compound	space group	case	measured	method	result
B2 ZrRh	-	-	volume 17.24 Å³/atom (diffraction)	PBEsol	V/N 17.2 Å3/atom
delta2-MoN	-	+4.5% (0001) biaxial strain, out-of-plane dimension fixed	unstrained MoN (hexagonal, ordered, P63mc): band gap 0 eV (a metal, no gap)	PBE	theoretical E_g 0.00 eV
Au2Ni3Sn2	Cm	-	-	PET-OMat-S (machine-learned potential)	lowest optical phonon frequency at Γ (imaginary shown as negative) 67.95 cm-1
TaTiS4	P-6m2, No. 187	-	-	PBE	theoretical E_g 0.00 eV